LiSb$_3$O$_7$ [Pc, No. 7] was studied in a learned potential, on a structure that the potential relaxed and DFT didn't, where its MLIP-relaxed volume (no DFT relaxation) equals 11.40 Å3/atom, its formation energy from a machine-learning potential on its own relaxed structure without DFT relaxation equals -1.737 eV/atom and its machine-learned force field energy above the hull of competing phases (MLFF-optimised geometry, not optimised by DFT) equals 24 meV/atom.

tetragonal calcium tungstate was studied in DFT (r2SCAN), where its mass density equals 6.14 g/cm³, its energy above the lowest-energy combination of other phases equals -135 meV/atom and its cohesive energy of the solid equals 6.44 eV/atom. As measured, it has a density of 6.116 g/cm³ (scheelite).

Within hybrid DFT (HSE06), Cs2PbO3 [Cmcm] is found to have a total magnetic moment per atom of 0.00 μB per atom.

Within DFT (r2SCAN), tetragonal ErLiO$_2$ is found to have a ΔE$_f$ of -3.23 eV/atom.

HgRb$_2$O$_2$ [R-3m, No. 166] was studied in DFT (r2SCAN), where its V/N equals 30.0 Å3/atom. Experimentally, HgRb2O2 (I4/mmm) has a volume of 24.39 Å³/atom (diffraction).

Within DFT (r2SCAN), Sc$_2$OS [R-3m, No. 166] is found to have a V/N of 14.2 Å3/atom.

Cu$_2$Li$_3$SbO$_6$ [C2/c, No. 15] (compare: mixture) was studied in DFT (PBEsol), where its electronic band gap from the PBE functional revised for solids (PBEsol) equals 0.00 eV.

B20 manganese monosilicide [P2$_1$3, No. 198] was studied in DFT (r2SCAN), where its ΔE$_f$ equals -0.33 eV/atom. Experiment gives it a formation enthalpy of -58.62 kJ/mol.

Ni$_2$MgLa$_2$ [P4/mbm, No. 127] was studied in r²SCAN, quasi-harmonic to first order, where its r²SCAN orientation-averaged coefficient of linear thermal expansion at 300 K equals 16.2 ppm/°C, its average linear thermal expansion coefficient from 300 to 1000 K calculated with r2SCAN equals 16.8 ppm/°C, its average Grüneisen parameter at 300 K (r2SCAN) equals 1.49 and its thermal pressure coefficient αK_T at 300 K calculated with r²SCAN equals 2.69 MPa/K.

Within DFT (r2SCAN), Zn$_2$Ni$_3$Th [P6/mmm, No. 191] is found to have a total magnetic moment per atom of 0.00 μB per atom.

Within DFT (r2SCAN), SnPbNaH [P3m1, No. 156] is found to have a V/N of 26.0 Å3/atom.

aluminum nitride (AlN) [Fm-3m, No. 225] was studied in hybrid DFT (HSE06), where its ΔE$_f$ equals -1.37 eV/atom. In experiments on AlN (P63mc), the formation enthalpy is -318 kJ/mol (298.15 K).

BaBeF4 [I41/a] was studied in DFT (r2SCAN), where its optical dielectric constant calculated with r2SCAN equals 2.19.

Rh$_2$Nb$_3$Li$_{19}$Te$_5$ [P4mm, No. 99] (wavelength: 633, thickness: 10) was studied in r²SCAN, for the best-conducting or the mean polarisation (remark: above a zero of ε1 at 2.08 eV that is too damped to count), where its lowest plasmon excitation energy (polarization-averaged or polarized along the best-conducting direction) equals 12.33 eV.

Within a learned potential, at 300 K with vibrations, on a structure that the potential relaxed and DFT didn't, Tl$_2$HgLi$_3$ [P-3m1, No. 164] is found to have a MLIP atomic volume at 300 K with phonon contributions of 19.40 Å3/atom.

Within DFT (r2SCAN), rhombohedral perovskite mercury titanate [R3c, No. 161] is found to have a low-frequency dielectric constant of 71.6.

MgRh2O4 [Pnma] (no spin) was studied in DFT (r2SCAN), where its ΔE$_f$ equals -1.42 eV/atom.

Within a calculation of effective masses (r²SCAN on HSE06's structure, without spin-orbit coupling), spinel CdIn2Se4 [Fd-3m] is found to have a m$_h$* along the lightest direction of 1.12 m_e, an effective hole mass m$_h$* along the direction of largest mass of 1.12 m_e, an energy separation between the highest and second-highest valence bands at the VBM k-point of 0.41 eV, a smallest splitting between the lowest and next conduction bands near the conduction band minimum of 0.86 eV, a minimum splitting between the top two valence bands near the VBM of 0.00 eV and a larger of mean m$_e$* and mean m$_h$* at the r²SCAN level of 1.12 m_e.

Within DFT (r2SCAN), NbOBrCl [C2, No. 5] (gap: HSE06, wavelength: 496, thickness: 500) is found to have a theoretical Kane energy at the minimum direct band gap of 0.00 eV.

Within DFT (r2SCAN), CaLa2ThAs4 [P4/mmm] is found to have a total magnetic moment per atom of 0.00 μB per atom.

Sn$_2$La$_3$Na$_3$S$_8$ [R3m, No. 160] was studied in DFT (r2SCAN), where its effective hole mass m$_h$* along the direction of largest mass equals 0.30 m_e, its energy separation between the highest and second-highest valence bands at the VBM k-point equals 1.91 eV, its smallest splitting between the lowest and next conduction bands near the conduction band minimum equals 0.11 eV, its minimum splitting between the top two valence bands near the VBM equals 1.78 eV and its largest effective mass of either carrier type along any direction equals 0.57 m_e.

LiPd2Sb [Fm-3m] was studied in DFT (r2SCAN), where its ΔE$_f$ equals -0.61 eV/atom.

AlSc$_2$ [P6$_3$/mmc, No. 194] was studied in DFT (r2SCAN), where its V/N equals 21.3 Å3/atom.

thallium(III) selenide (Tl$_2$Se$_3$) [C2/c, No. 15] was studied in r²SCAN, of the electrons alone, at long wavelengths, where its optical birefringence equals 0.788 and its index of refraction equals 3.714.

TaNd$_3$O$_7$ [Cmc2$_1$, No. 36] was studied in DFT (r2SCAN), where its shear modulus G equals 73 GPa and its elastic modulus equals 185 GPa.

Within DFT (r2SCAN), Cd$_3$Li$_2$SiSb$_4$ [I-42m, No. 121] is found to have a total magnetic moment per atom of 0.00 μB per atom.

yttrium carbodiimide (Y$_2$(CN$_2$)$_3$) [C2/m, No. 12] was studied in DFT (r2SCAN), where its ω$_{max}$(Γ) without LO-TO splitting equals 2103 cm-1, its dominant Raman peak position (120–400 cm⁻¹ window) equals 242 cm-1, its dS/dΩ of the strongest Raman line within 120–400 cm⁻¹ equals 298.0 10⁻⁹ per cm and steradian, its total Raman scattering efficiency in the 120–400 cm⁻¹ range (excluding LO modes) equals 1338.1 10⁻⁹ per cm and steradian and its fraction of the full spectrum's integrated Raman intensity due to the strongest line from 120 to 400 cm⁻¹ equals 18 %.

LiPt2Be [P4/mmm] was studied in DFT (r2SCAN), where its room-temperature resistivity equals 3.4 μΩ·cm.

Within phonons alone in r²SCAN, at 300 K, IrBaAs [P2$_1$3, No. 198] is found to have a r2SCAN electron mean free path at 300 K of 8.3 nm.

SnCdNa$_2$ [P6$_3$/mmc, No. 194] was studied in DFT (r2SCAN), where its total magnetic moment per atom equals 0.00 μB per atom.

Mg$_4$SrSb$_2$Te$_2$ [R-3m, No. 166] was studied in r²SCAN+rVV10, where its m*$_e$ along the lightest axis equals 0.29 m_e, its effective electron mass m$_n$* in the direction of largest mass equals 1.18 m_e, its DOS effective mass of electrons m$_{de}$ equals 1.86 m_e, its CB to CB+1 separation ΔE at the CBM k-point equals 0.30 eV, its smallest splitting between the lowest and next conduction bands near the conduction band minimum equals 0.09 eV and its m$_h$* along the lightest direction equals 0.76 m_e.

Pd$_2$Ba$_3$ [R-3m, No. 166] was studied in DFT (PBEsol), where its logarithmic average phonon frequency ω$_{log}$ equals 5.9 meV and its product λ⟨ω²⟩ of EPC constant and mean square phonon frequency equals 7 meV².